We ran PBEsol+DMFT on TiNbV2N4 (P4/mmm) (+1% (110) biaxial strain) and found that its maximum PM-phase persistent d-shell moment is 1.818 μ_B and its maximum short-time (τ = 0) d-shell moment is 2.353 μ_B.
We ran revTPSS on TaWN2 (P-3m1) (fixed TaNbN2 cell) and found that its average DOS within approximately ±0.4 eV of the Fermi level is 0.377 states/eV per atom.
We ran r²SCAN on Hf2NiCu3AlGa (P3m1) (at 2.5 GPa) and found that its calculated VBM–CBM gap is 0.00 eV.
When YMnFeGe2 (I-4m2) (+1.5% (001) biaxial strain) is calculated with HISS, the calculated VBM–CBM gap is 0.00 eV.
We ran r²SCAN on Pt4Cu2Se3S3 (P3m1) and found that its D_calc is 9.473 g cm⁻³, its mean nearest-neighbor separation is 2.423 Å, its lattice parameter a is 7.250 Å, its c is 4.777 Å and its mean bond length between the Cu site and its 6 nearest neighbours is 2.704 Å.
We ran vdW-DF on RuIr3 (Pm-3m) and found that its calculated VBM–CBM gap is 0.00 eV.
When BiInSb2Te6 (C2) (Imm2 ordering, 42% unlike pairs) is calculated with PET-OMAD-S (machine-learned potential) (remark: doubtful), the volume per atom is 31.0 Å³/atom.
When MoSe2 (P-6m2) (at 2 gigapascals) is calculated with LDA, the CBM effective mass is 0.49 m0. In experiments on MoSe2 (1H monolayer, P63/mmc), the electron mass is 0.8 m_e (monolayer, temperature dependence of Shubnikov-de Haas oscillation amplitude).
We ran optB88-vdW on CFN (I4mm) and found that its volume per atom is 15.6 Å³/atom.
We ran PET-OMAD-S (machine-learned potential) on Sn3SSeTe (C2/m) (C2 ordering, 57% unlike pairs) and found that its formation energy is -0.38 eV/atom.
We ran PET-MAD-S 1.6 (machine-learned potential) on Y5Cu4Ga (P4/mmm) and found that its G_H is 31.75 GPa, its E_Hill is 82.43 GPa, its C11 is 109.6 GPa, its C12 is 45.95 GPa, its C13 is 48.05 GPa and its C33 is 109.2 GPa.
We ran r²SCAN on Ca2Ir3Sn (R-3m) and found that its volume per atom is 19.2 Å³/atom.
We ran HSE on Ta6PdSn (P3) and found that its volume per atom is 17.9 Å³/atom.
When fct FePt is calculated with PBEsol+SOC, the total magnetic moment per atom is 1.59 Bohr magnetons per atom. As measured, FePt (P4/mmm) has a net moment of 1.7 μB/atom.
When Bi2Te3 (P-3m1) (-1% (0001) biaxial strain) is calculated with GLLB-SC, the CBM effective mass is 0.15 m0. As measured, unstrained Bi2Te3 (tetradymite, R-3m) has an electron mass of 0.58 m_e (density-of-states).
When GeBi2Se2Te2 (R-3m) is calculated with LDA (remark: without LO-TO splitting), the ω_max(Γ) is 167 cm-1.